DFT results

At the rVV10 level, AlBN2 in P-6m2 (at a pressure of 2 GPa) shows an effective mass of electrons of 0.68 m_e.
According to HSEsol, YLuTaNbO8 in P2 has a calculated band gap Eg of 5.05 eV.
At the PBEsol level, γ-Si3N4 (biaxial ε∥ = +1.5%, (001) plane) shows an elastic strain energy of 6.601 meV atom⁻¹ and an average of the two in-plane principal stresses (tension taken as positive) of 8.277 GPa.
According to PBEsol, CdZnO2 in P3m1 (biaxial ε∥ = -1%, (0001) plane) (remark: without LO-TO splitting) has a highest optical phonon frequency at Γ of 545 1/cm.
At the PBE level, CoIn2Ni in P4/mmm shows a ρ of 9.254 g/cm^3, an average nearest-neighbour interatomic distance of 2.725 Å, a unit-cell edge length a of 4.432 Å, a lattice parameter c of 3.172 Å and a ⟨d⟩ from the In site to its 12 NNs of 2.861 Å.
According to PET-OMAD-S (machine-learned potential), Zn3SeTe2 in P3m1 has a bulk modulus of 53 GPa.
According to r2SCAN, PdNi3 in Fm-3m has a DOS near EF (about ±0.2 eV) of 1.018 states/eV per atom, a ⟨vF⟩ of 3.634 10⁵ m/s, an electron spin polarization in an energy window around EF of -71.24 % and a maximum local spin moment of 0.759 μ_B.
At the PBEsol level, In2AlSb2As in Imm2 (on the lattice of In2GaSb2As) (remark: doubtful: the gap is so narrow that the bands may be crossed or inverted) shows a calculated band gap Eg of 0.02 eV.
At the PBEsol level, Ce2TeS in P4/mmm (biaxial ε∥ = -0.5%, (100) plane) (remark: doubtful) shows a DOS near EF (about ±0.2 eV) of 3.162 states/eV per atom and an electron spin polarization in an energy window around EF of 61.78 %.
According to PBEsol, WCoIr in Imma has a unit-cell edge length a of 4.672 Å, a lattice constant b of 5.079 Å, a lattice parameter c of 6.789 Å, a ρ of 17.93 g/cm^3 and an average nearest-neighbour interatomic distance of 2.515 Å.
At the LDA level, MgZnO2 in R3m (at a pressure of 8 GPa) shows a mean high-frequency relative permittivity of 3.777.
According to r2SCAN, Na2PdH4 in I4/mmm (remark: doubtful: it includes the strain energy of another functional's geometry) has an enthalpy of formation of -0.32 eV atom⁻¹.
At the PBE level, HfVSe4 in P2/m shows a DOS near EF (about ±0.2 eV) of 0.428 states/eV per atom, an electron spin polarization in an energy window around EF of 70.15 % and a maximum local spin moment of 1.657 μ_B.
At the PBE level, Pb2ZrTiO6 in Pmm2 shows a calculated min. direct gap of 2.251 eV.
According to MACE-MPA-0 (machine-learned potential), Nb3TaN4 in Pm-3m has a VRH shear modulus G of 47.86 GPa, a VRH-averaged elastic modulus E of 137.1 GPa, an elastic constant C11 of 617.4 GPa, an elastic constant C12 of 194.2 GPa, an elastic constant C44 of 4.94 GPa and a Poisson's ratio (Voigt–Reuss–Hill average) of 0.432.
According to rev-vdW-DF2, ZrSiC2 in P-6m2 has a bulk modulus of 143 GPa.
At the r2SCAN level, Nb3WC2 in Cm (uniaxial strain ∥ [001]: -0.5%) shows a maximum distance from C to its first-shell neighbors of 2.204 Å and a mean lateral strain ε_lat of 0.129 %.
At the PBE level, Al2AsP in P3m1 shows a calculated min. direct gap of 1.854 eV.
According to PBE, TaNbC2 in P-6m2 (pressure: 5 GPa, input structure: P-6m2) has a mean atomic volume of 12.9 Å^3/atom.
According to HSE06@PBE, Cs2SnZnBr6 in I4/m has a calculated band gap Eg of 1.83 eV.
According to r2SCAN, Sr3CdIrO6 in R-3c has a calculated band gap Eg of 0.00 eV.
According to MACE-MPA-0 (machine-learned potential), Mg2SnGeO6 in R3 (+0.8% uniaxial strain along [1-100]) has an elastic strain energy of 0.505 meV atom⁻¹ and a uniaxial tensile stress (negative in compression) of 1.853 GPa.
At the rev-vdW-DF2 level, CuGeAl2S5 in P3m1 shows an enthalpy of formation of -0.76 eV atom⁻¹.
Experimentally, MnNi2Ge (Fm-3m) has a = 5.822 Å (L2_1 Heusler, cubic, 300 K, x-ray diffraction). According to PBE, full-Heusler MnNi2Ge has a ρ of 8.308 g/cm^3, an average nearest-neighbour interatomic distance of 2.515 Å, a unit-cell edge length a of 5.807 Å and a ⟨d⟩ from the Ni site to its 8 NNs of 2.515 Å.
According to Stillinger-Weber (force field), a freestanding sheet of WMoTe4 (remark: without LO-TO splitting) has a highest optical phonon frequency at Γ of 315 1/cm.
According to PBEsol, TiPt2Al3 in P-3m1 (remark: doubtful: it includes the strain energy of another functional's geometry) has an enthalpy of formation of -0.54 eV atom⁻¹.
At the PBE level, RuIrO3 in R3c shows a DOS near EF (about ±0.2 eV) of 0.442 states/eV per atom.
According to GW (G0W0 from PBE), Ga2Al2PAs3 in P-4m2 (-0.5% biaxial strain in the (001) plane) has a calculated band gap Eg of 1.68 eV.
At the LDA level, wurtzite BeSe shows an elastic constant C33 of 197.0 GPa and an elastic constant C44 of 49.23 GPa.
At the PBEsol level, a freestanding sheet of TaSnSe4 shows a work function of 5.34 eV.
According to PBEsol, Mg3SSe2 in Imm2 (remark: doubtful: it includes the strain energy of another functional's geometry) has an enthalpy of formation of -1.28 eV atom⁻¹.
At the PBE level, LaFeAl2O6 in P4/mmm shows a net magnetic moment μ of 0.50 μB/atom.